DFT results

Task: estimate the rVV10 result for the (0001) surface of TiC in P63/mmc (12.9 Å film) (remark: doubtful).
Answer: electronic DOS in a window of about ±0.2 eV centered on the Fermi energy 0.105 states/eV per atom

Task: estimate the DFT-r2SCAN result for Sn8Se3S5 in Cm.
Answer: average electron effective mass 0.22 mₑ

Task: estimate the MACE-MPA-0 (machine-learned potential) result for a (100) slab of Sc$_4$O$_3$Se$_2$S in C2, monoclinic (4.4 Å film).
Answer: surface energy σ 0.27 J/m^2

Task: estimate the DFT (LDA) result for a (001) slab of CdHfO$_3$ in C2/m, monoclinic (7.1 Å film) (remark: doubtful: it includes the strain energy of another functional's geometry).
Answer: surface energy σ 1.16 J/m^2

Task: estimate the DFT-PBEsol result for a phosphorus-on-carbon substitution in In$_4$CN$_3$ in Pm$\bar{3}$m, cubic (1 in 4).
Answer: electronic DOS in a window of about ±0.4 eV centered on the Fermi energy 0.302 states/eV per atom

Task: estimate the DFT-r2SCAN result for Ga$_2$AlAs$_3$ in Pm, monoclinic.
Answer: directional harmonic mean hole mass ⟨1/m$_h$*⟩⁻¹ 0.168 mₑ

Task: estimate the DFT-PBE result for Ag$_{12}$AlSiSb$_2$ in Fmm2, orthorhombic.
Answer: computed E$_g$ 0.00 eV

Q: What does PBE+D3(BJ) give for TaSnS$_2$Se$_2$ in Pm, monoclinic?
A: The a is 5.809 Å, the b is 3.588 Å and the unit-cell edge length c is 6.623 Å.

Q: What does DFT-PBEsol give for a (11$\bar{2}$0) slab of ordered Ta$_{0.25}$Nb$_{0.75}$C in R$\bar{3}$m, rhombohedral (4.7 Å film)?
A: The avg. NN distance r$_{NN}$ is 2.160 Å, the slab thickness between the outermost nuclei is 3.163 Å and the smallest interatomic separation is 2.101 Å.

Task: estimate the DFT-PBEsol result for the (110) surface of B2 TiZn in Pm-3m (13.2 Å film).
Answer: avg. NN distance r$_{NN}$ 2.682 Å, slab thickness between the outermost nuclei 11.42 Å and smallest interatomic separation 2.657 Å

Q: What does DFT-r2SCAN give for a neutral O interstitial in MgZnSiO4 in Imma (28-atom cell, from the pure elements)?
A: The formation enthalpy is 1.67 eV.

Task: estimate the BLYP result for the (100) surface of IrO2 in P42/mnm (6.8 Å film).
Answer: surface energy σ 1.81 J/m^2

Task: estimate the PET-OMat-S (machine-learned potential) result for a neutral Pt vacancy in PtGe2 in Pnnm (24-atom cell, Ge-rich).
Answer: formation enthalpy 1.30 eV

Q: What does DFT-PBE give for Zr$_2$TiSiO$_8$ in I$\bar{4}$m2, tetragonal?
A: The mean high-frequency relative permittivity is 4.696, the polarization-averaged long-wavelength refractive index is 2.167 and the optical birefringence (extraordinary minus ordinary) is 0.148.

Task: estimate the PW91 result for a manganese-on-gallium substitution (site 2 of 3) in ordered In$_{0.25}$Ga$_{0.75}$N in P3m1, trigonal (16.7% Mn).
Answer: computed energy separation between the highest filled and lowest empty states 0.000 eV

Q: What does DFT (LDA) give for TiO$_2$(B)?
A: The V/N is 11.5 Å3/atom.
In the lab, TiO2 (P42/mnm) shows a volume of 10.39 Å³/atom (300 K, diffraction).